* TiVO4 [#19]: HSEsol volume 10.2 Å³ per atom
* Mg2GeSn3O6 [Cm]: hybrid DFT (HSE06) volume 17.4 Å³ per atom
* Li8Sn [#139]: DFT (PBEsol) volume 18.8 Å³ per atom
* C44H34N2Se6 [P-1]: rVV10 volume 10.3 Å³ per atom
* Sb2AgTe4 [#156]: r2SCAN+rVV10 volume 31.5 Å³ per atom
* 3C-aluminum nitride: DFT (r2SCAN) volume 10.4 Å³ per atom; vs expt.: AlN (P63mc): volume = 10.43 Å³/atom (diffraction)
* In3AlN3P [#156]: DFT (PBEsol) volume 16.2 Å³ per atom
* AgInSiSe4 [#82]: PBE0 volume 26.2 Å³ per atom
* BeHgGe2As4 [#40]: PET-OMAD-S (machine-learned potential) volume 22.2 Å³ per atom
* InGeP [#156], (0001) biaxial strain, ε = -1.5%: SG4 volume 23.9 Å³ per atom
* Ti4WN5 [#139]: MACE-MPA-0 (machine-learned potential) volume 9.7 Å³ per atom
* seifertite (silica): hybrid DFT (HSE06) volume 7.6 Å³ per atom; vs expt.: SiO2 (P3221): volume = 12.56 Å³/atom (298 K, diffraction)
* LaAgSeSO8 [#156]: DFT (r2SCAN) volume 15.8 Å³ per atom
* Zr6CrAs2 [P-62m], at 5 GPa: MS-PBEl volume 18.8 Å³ per atom
* LaSO [#64], (010) biaxial strain, ε = -3.6%: PBEsol+D3(BJ) volume 17.7 Å³ per atom; vs expt.: unstrained LaSO (Cmce): volume = 19.43 Å³/atom (diffraction)
* In2Al4As5Sb [#156]: DFT (r2SCAN) volume 25.7 Å³ per atom